How well do first-principles methods describe wurtzite ZnSe?

### Volume
| source | value | notes |
|---|---|---|
| expt. | 22.39 Å³/atom | diffraction |
| vdW-DF-cx | 23.3 Å³/atom | calculated |
| DFT (LDA) | 21.68 Å³/atom | calculated |
| rMS-RPBEl | 23.46 Å³/atom | calculated |
| DFT-PBE | 23.62 Å³/atom | calculated |
| DFT (r2SCAN) | 22.76 Å³/atom | calculated |
| PET-OMAD-S (machine-learned potential) | 22.37 Å³/atom | calculated |
| hybrid DFT (HSE06) | 23.2 Å³/atom | calculated |
| MS2 | 22.59 Å³/atom | calculated |
| DFT-PBEsol | 22.39 Å³/atom | calculated |
| PET-MAD-S 1.6 (machine-learned potential) | 22.78 Å³/atom | calculated |
| RPBE | 24.44 Å³/atom | calculated |
| r2SCAN-L | 22.9 Å³/atom | calculated |
| rVV10 | 23.85 Å³/atom | calculated |
| PBE+D4 | 22.73 Å³/atom | calculated |

### Melting point
| source | value | notes |
|---|---|---|
| expt. | 1799 K | - |
| expt. | 1798 K | compiled value |
| expt. | 1793 K | wurtzite |
| expt. | 1515 °C, or 1788 K | hexagonal |
| DFT (r2SCAN) | 1628 K | calculated |

### Lattice constant a
| source | value | notes |
|---|---|---|
| expt. | 4 Å | hexagonal |
| expt. | 4.003 Å | wurtzite |
| expt. | 3.98 Å | wurtzite |
| DFT-PBEsol | 3.979 Å | calculated |
| PBE+D3(BJ) | 3.987 Å | calculated |
| DFT (r2SCAN) | 3.999 Å | calculated |
| hybrid DFT (HSE06) | 4.026 Å | calculated |
| DFT-PBE | 4.05 Å | calculated |
| DFT (LDA) | 3.92 Å | calculated |
| r2SCAN+D3(BJ) | 3.977 Å | calculated |

### Band gap
| source | value | notes |
|---|---|---|
| expt. | 2.87 eV | at 15 K, by transmission spectroscopy, on a single crystal |
| expt. | 2.8 eV | wurtzite |
| DFT-PBE | 1.20 eV | calculated |
| GW (G₀W₀@HSE06) | 2.88 eV | calculated |
| mBJ | 2.92 eV | calculated |
| GW (G₀W₀@PBE) | 2.40 eV | calculated |
| DFT (LDA) | 1.25 eV | calculated |
| G0W0 with spin-orbit coupling | 2.66 eV | calculated |
| MGGAC | 2.69 eV | calculated |
| DFT (r2SCAN) | 1.92 eV | calculated |
| TASK | 2.95 eV | calculated |
| GW (G₀W₀@PBEsol) | 2.37 eV | calculated |
| r2SCAN-L | 1.66 eV | calculated |
| hybrid DFT (HSE06) | 2.47 eV | calculated |
| PBE0 | 2.97 eV | calculated |
| DFT-PBEsol | 1.27 eV | calculated |

### Density
| source | value | notes |
|---|---|---|
| expt. | 5.266 g/cm³ | wurtzite |
| r2SCAN+rVV10 | 5.34 g/cm³ | calculated |
| r2SCAN+D3(BJ) | 5.356 g/cm³ | calculated |
| DFT (LDA) | 5.55 g/cm³ | calculated |
| DFT-PBEsol | 5.345 g/cm³ | calculated |
| DFT-PBE | 5.073 g/cm³ | calculated |
| PBE+D3(BJ) | 5.309 g/cm³ | calculated |
| r2SCANh | 5.27 g/cm³ | calculated |
| DFT (r2SCAN) | 5.267 g/cm³ | calculated |
| hybrid DFT (HSE06) | 5.17 g/cm³ | calculated |

### Lattice constant c
| source | value | notes |
|---|---|---|
| expt. | 6.53 Å | hexagonal |
| expt. | 6.55 Å | wurtzite |
| expt. | 6.54 Å | wurtzite |
| DFT-PBEsol | 6.539 Å | calculated |
| r2SCAN+D3(BJ) | 6.536 Å | calculated |
| DFT (LDA) | 6.447 Å | calculated |
| PBE+D3(BJ) | 6.56 Å | calculated |
| hybrid DFT (HSE06) | 6.605 Å | calculated |
| DFT-PBE | 6.652 Å | calculated |
| DFT (r2SCAN) | 6.571 Å | calculated |